Computed values

Y4ScAg5 (P4/mmm), (110) surface, 5.0 Å film
functional: hybrid DFT (HSE06)
theoretical band gap: 0.0 eV

NiAl (11-20) surface (P3m1, no. 156), film thickness 4.1 Å
functional: DFT-PBEsol
theoretical band gap: 0.0 eV
measured: bulk NiAl (CsCl structure, Pm-3m): band gap = 0 eV (metallic, no gap)

LaTaN2O (P21/m, no. 11)
functional: hybrid DFT (HSE06)
theoretical band gap: 3.4 eV
measured: LaTaN2O (perovskite): optical gap = 2.0 eV (powder, from absorption onset wavelength, diffuse reflectance)

Co5Al (P-62m), (10-10) surface, 3.7 Å film
functional: PBEsol+DMFT
theoretical band gap: 0.0 eV

LaIrZn (P-62m, no. 189)
functional: hybrid DFT (HSE06)
theoretical band gap: 0.0 eV

TaPd5Al4 (P4/mmm, no. 123)
functional: HSE12s
theoretical band gap: 0.0 eV

LaIrIn4 (001) surface (Pmma, no. 51), film thickness 14.9 Å
functional: hybrid DFT (HSE06)
theoretical band gap: 0.0 eV

NaTeAsO5 (P-1, no. 2)
functional: hybrid DFT (HSE06)
theoretical band gap: 4.6 eV

K2NiF4-type Sr2RuO4 (100) surface, film thickness 5.7 Å
functional: hybrid DFT (HSE06)
theoretical band gap: 0.0 eV

AgCdPS4 (C2, no. 5)
functional: hybrid DFT (HSE06)
theoretical band gap: 3.1 eV

BaCuCrTe3 (P21/m), (010) surface, 6.3 Å film
functional: hybrid DFT (HSE06)
remark: doubtful: the k-points may have missed a band edge, or a crossing of bands
theoretical band gap: 0.3 eV

Ti2PtNi2 (100) surface (P4/mbm, no. 127), film thickness 10.1 Å
functional: hybrid DFT (HSE06)
theoretical band gap: 0.0 eV

Na9TaV2Te12 (P3m1, no. 156)
functional: DFT-PBEsol
theoretical band gap: 0.2 eV

Fe3Ni2 (Pmna, no. 53)
functional: DFT (r2SCAN)
theoretical band gap: 0.0 eV

B1 InN
functional: DFT-PBEsol
theoretical band gap: 0.0 eV
measured: InN (P63mc): band gap = 0.7 eV (approximate)

CaIn2Te4 (I422, no. 97)
functional: DFT-PBEsol
theoretical band gap: 0.5 eV

NiV2O6 (001) surface (C2/c, no. 15), film thickness 8.0 Å
functional: DFT-PBEsol
remark: doubtful: two programs disagree under PBEsol
theoretical band gap: 0.5 eV

Ca3InGa (001) surface (Cmcm, no. 63), film thickness 5.3 Å
functional: hybrid DFT (HSE06)
theoretical band gap: 0.0 eV

Mg3SnSe4 (100) surface (I-42m, no. 121), film thickness 12.3 Å
functional: DFT-PBEsol
theoretical band gap: 0.5 eV

AgCu4 (100) surface (P4/nmm, no. 129), film thickness 10.8 Å
functional: hybrid DFT (HSE06)
theoretical band gap: 0.0 eV

Mg2PdBi (P4/mmm), (110) surface, 7.0 Å film
functional: hybrid DFT (HSE06)
theoretical band gap: 0.0 eV

Nb2Al3 (C2/m), (100) surface, 10.4 Å film
functional: MS1
theoretical band gap: 0.0 eV

InGaS3 (Cmc21)
functional: HSE06+D3(BJ)
theoretical band gap: 2.8 eV
measured: InGaS3 (P61): band gap = 2.73 eV (imaging spectroscopic ellipsometry)

MgZn3SSe3 (Cm), (010) surface, 4.0 Å film
functional: DFT (r2SCAN)
theoretical band gap: 3.4 eV